DFT results

Mo2NbO8W in P2/m, No. 10 was studied in PET-MAD-S 1.6 (machine-learned potential) (remark: without LO-TO splitting), where its highest-frequency Γ mode without LO–TO splitting equals 691 cm-1.
La3TiAl2O9 in P-3m1 (at 12 GPa) was studied in PBEsol+DMFT, where its largest persistent d-electron local moment in the paramagnet equals 0.884 Bohr magnetons and its largest instantaneous d-shell magnetic moment equals 1.365 Bohr magnetons.
Fe3Ni2PtRh2 in Cm, No. 8 was studied in HSEsol, where its total magnetic moment per atom equals 1.7 Bohr magnetons per atom.
CoPt4Rh in Cmmm, No. 65 was studied in LAK, where its D(E) averaged from about 0.2 eV below to about 0.2 eV above E_F equals 0.735 states/eV per atom, its spin polarisation in the vicinity of the Fermi level equals -29.93 % and its highest spin magnetic moment among all atomic sites equals 2.424 Bohr magnetons.
Within rev-vdW-DF2, ordered Sn0.125Ge0.875Se0.5Te0.5 in Pm, No. 6 is found to have a calculated bandgap of 0.3 eV.
AsMn3 in Cmcm, No. 63 was studied in DFT-PBEsol (remark: not the ground state), where its formation enthalpy equals -0.2 eV per atom.
Within HSEsol, Li9NTe3 in Pm-3m is found to have an onset energy of strong light absorption (abs. coeff. 10/μm) of 4.245 eV, an optical reflectance for 589 nm light of 17.16 %, a refractive index at 589 nm of 2.414, an imaginary part of the refractive index at 589 nm of 0.000, a refractive index at 193 nm of 2.266 and an imaginary part of the refractive index at 193 nm of 2.250.
Within DFT-r2SCAN, ordered Pb3Zn2Se2Te0.5S2.5 in Pm, No. 6 is found to have a volume per atom of 26 Å^3/atom.
Hf3Nb3Pt2 in Pmm2, No. 25 was studied in DFT-PBEsol, where its K_0 equals 191 GPa.
MnPb3Ru4 in I4/mmm, No. 139 (+1.6% biaxial strain in (001), no Poisson relaxation) was studied in DFT-PBEsol, where its total magnetic moment per atom equals 0.0 Bohr magnetons per atom.
Within DFT-PBEsol, FeNd2NiO6 in P4/mmm, No. 123 is found to have a mass density of 7.790 g/cm3, a ⟨d_NN⟩ of 2.022 Å, a cell parameter a of 3.774 Å, a lattice constant c of 7.469 Å and a mean Ni-site bond distance (CN = 6) of 1.881 Å.
AlMn3 in P6_3/mmc, No. 194 (in the unit cell of Mn3Ga) was studied in r²SCAN+rVV10, where its D(E) averaged from about 0.2 eV below to about 0.2 eV above E_F equals 0.686 states/eV per atom, its spin polarisation in the vicinity of the Fermi level equals -52.76 % and its highest spin magnetic moment among all atomic sites equals 3.482 Bohr magnetons.
AgSr2Tl in P2_1/m, No. 11 was studied in DFT-PBEsol, where its lowest zone-centre optic mode frequency (negative when imaginary) equals 42.25 cm-1.
As measured, unstrained CrFeCoGe (F-43m) has a saturation moment per atom of 0.75 μB (polycrystal, 5 K, M(H) in a PPMS). quaternary Heusler CrFeCoGe in F-43m (+1.6% biaxial strain in the (001) plane) was studied in HSE12s, where its total magnetic moment per atom equals 1.5 Bohr magnetons per atom.
Within rev-vdW-DF2, rhombohedral graphite (carbon) (uniaxially strained by +1.2% along [1-100]) is found to have a strain energy per atom of 3.876 meV atom⁻¹ and a uniaxial stress (tension positive) of 11.95 GPa.
gadolinium(III) hydride (GdH3) in P6_3/mmc, No. 194 (+1% isotropic strain within the (0001) plane) was studied in DFT-HSE06, where its total magnetic moment per atom equals 1.8 Bohr magnetons per atom.
Within DFT-HSE06, Mg2Cd2ZnS5 in P1 is found to have a cell parameter a of 4.026 Å, a lattice parameter b of 6.974 Å, a lattice constant c of 9.028 Å, a mass density of 3.582 g/cm3 and a ⟨d_NN⟩ of 2.429 Å.
ordered AgIn0.5Ga0.5Te2 in I-42m, No. 121 was studied in DFT-HSE06, where its electron effective mass equals 0.07 m₀.
Within SevenNet-0 (machine-learned potential), PbSnTi4 in P-6m2, No. 187 is found to have a volume per atom of 19 Å^3/atom.
Within DFT-PBEsol, Ag6CoCu5 in Immm, No. 71 (in the unit cell of CoPt6Cu5) is found to have a total magnetic moment per atom of 0.1 Bohr magnetons per atom.
Within DFT-r2SCAN, V2SnO6 in P-31m (spins alternating (0001) planes) is found to have a D(E) averaged from about 0.4 eV below to about 0.4 eV above E_F of 0.426 states/eV per atom, a highest spin magnetic moment among all atomic sites of 0.860 Bohr magnetons and a relative energy vs. FM start of 11.18 meV per V atom.
MnTiF6 in Fm-3m was studied in DFT-PBEsol, where its spin-orbit-induced magnetic anisotropy energy (positive for an easy axis) equals 0.000 meV atom⁻¹, its K_u equals 0.000 MJ/m³, its Poisson's ratio from the Hill-averaged bulk and shear moduli equals 0.336, its polycrystalline longitudinal sound velocity equals 6.486 km s⁻¹, its polycrystalline transverse sound velocity equals 3.223 km s⁻¹ and its θ_D^el equals 432.5 K.
Within MACE-MPA-0 (machine-learned potential), Hf4N4Nb in I4/m, No. 87 is found to have a G_VRH of 114.5 GPa, a VRH Young's modulus of 297.8 GPa, a C11 of 380.8 GPa, a C12 of 196.7 GPa, a C13 of 149.1 GPa and a C33 of 483.6 GPa.
body-centered cubic wolfram (uniaxially strained by -1.5% along [111]) was studied in EAM (force field), where its strain energy per atom equals 5.189 meV atom⁻¹ and its uniaxial stress (tension positive) equals -8.599 GPa.
C8H6Te2 in P2_1/c, No. 14 was studied in r²SCAN+D3(BJ), where its G_VRH equals 4.97 GPa, its VRH Young's modulus equals 12.90 GPa and its Poisson's ratio from the Hill-averaged bulk and shear moduli equals 0.296.
Cu3NbS3Se in R3m, No. 160 was studied in PET-OMat-S (machine-learned potential), where its formation enthalpy equals -0.6 eV per atom.
C8MoSi4Ti3 in R3m, No. 160 (1.5 GPa) was studied in DFT-r2SCAN, where its (V − V_0)/V_0 equals -0.745 %.
GaAlS2 in P-6m2 was studied in rev-vdW-DF2, where its formation enthalpy equals -0.9 eV per atom.
MoSe3Te3W2 in P3m1, No. 156 was studied in LDA+SOC, where its D(E) averaged from about 0.2 eV below to about 0.2 eV above E_F equals 0.370 states/eV per atom.
Within rev-vdW-DF2, rhenium(VI) fluoride (ReF6) in R-3, No. 148 is found to have a D(E) averaged from about 0.2 eV below to about 0.2 eV above E_F of 0.975 states/eV per atom, a spin polarisation in the vicinity of the Fermi level of 99.53 % and a highest spin magnetic moment among all atomic sites of 0.775 Bohr magnetons.
Cu2NiTi in P2_1/m, No. 11 was studied in SCAN (remark: doubtful: it includes the strain energy of another functional's geometry), where its formation enthalpy equals -0.2 eV per atom.
CoMo4Rh in F-43m, No. 216 (in the unit cell of Cr4CoRh) was studied in DFT (LDA), where its D(E) averaged from about 0.2 eV below to about 0.2 eV above E_F equals 0.670 states/eV per atom.